DFT results

formula	space group	theory	bulk modulus K [GPa]	experiment
FeNiTe2	P-3m1	PET-OMat-S (machine-learned potential)	118	-
InSc₃O₆	R3	MACE-MPA-0 (machine-learned potential)	164	-
Li₄Zn₄As₃P	P-43m	PBE	56	-
NaCl-type SrSe	-	PET-OMAD-S (machine-learned potential)	40	bulk modulus 45 GPa (powder, high-pressure X-ray diffraction)
rock-salt CaTe	Fm-3m	LDA	45	bulk modulus 42 GPa (powder)
Sn₅S₇Se₃	Cm	PET-OMAD-S+D3(BJ) (machine-learned potential)	43	-
ScAlIn₂O₆	R3	PBEsol	185	-
Ag₃PdZn₄	R-3m	SevenNet-0 (machine-learned potential)	93	-
TaNb₂P₃	Fdd2	MACE-MPA-0 (machine-learned potential)	212	-
Si₃Ge	Fmm2	r2SCAN	83	-
Cd₁₀Hg₂SeSTe₁₀	P1	SevenNet-0 (machine-learned potential)	36	-
Ga₂Al₃As₃Sb₂	R3m	PET-OMat-S (machine-learned potential)	54	-
Mg₂CdZn₃O₆	P3m1	r2SCAN	175	-
Ta2VN3	P-6	PET-MAD-S 1.6 (machine-learned potential)	263	-
YNbO₄	P2₁	MACE-MPA-0+D3(BJ) (machine-learned potential)	133	-
YLuV₂O₈	I-4m2	PET-MAD-S 1.6+D3(BJ) (machine-learned potential)	136	-
PtAuSnGe7	P1	PET-OMat-S (machine-learned potential)	67	-
BiSbBr6	C2	PET-MAD-S 1.6+D3(BJ) (machine-learned potential)	13	-
Na₄SiGeS₆	Cm	SevenNet-l3i5 (machine-learned potential)	25	-
WMoO₄	Cm	PET-MAD-S 1.6+D3(BJ) (machine-learned potential)	112	-
ZnInGaTe₄	I-4	SevenNet-l3i5 (machine-learned potential)	28	-
Ta2MoCo	Fm-3m	PET-OMat-S (machine-learned potential)	201	-
Na₂Bi₂S₃Te	Cm	PET-MAD-S 1.6 (machine-learned potential)	35	-
Nb₆PbSi	Pm-3	PBE	165	-
Sn2TeSe	P4/mmm	PBEsol	53	-
CdAlGaSe4	I-4	LDA	42	-
Co2Cu3	Immm	PET-OMat-S (machine-learned potential)	161	-
BiAsSb2S6	Cm	PET-OMat-S+D3(BJ) (machine-learned potential)	24	-
BiSbSe₂Te	R3m	SevenNet-0+D3(BJ) (machine-learned potential)	45	BiSbSe2Te (alloy, R-3m): bulk modulus 46.5 GPa (high-pressure X-ray diffraction)
K₄CdAsP	R3m	r2SCAN	17	-
Zn₃CdCl₈	R-3m	LDA	31	-
Al3GaSb3As	R3m	PBEsol	57	-